Simulation summary

- Sn2GeSi (R3m): GFN1-xTB (tight binding) mean atomic volume 28 Å3/atom
- ordered HgS₀.₇₅Te₀.₂₅ (P4̄m2), P-4m2 order: SevenNet-l3i5 (machine-learned potential) mean atomic volume 29 Å3/atom
- AlSb (R3̄m), at 2 GPa: DFT-LDA mean atomic volume 21 Å3/atom [experiment: AlSb (F-43m) at ambient pressure: volume = 28.86 Å³/atom (diffraction)]
- CrTiSiN (R3m), -1% biaxial strain in the (0001) plane: GGA-PBEsol mean atomic volume 11 Å3/atom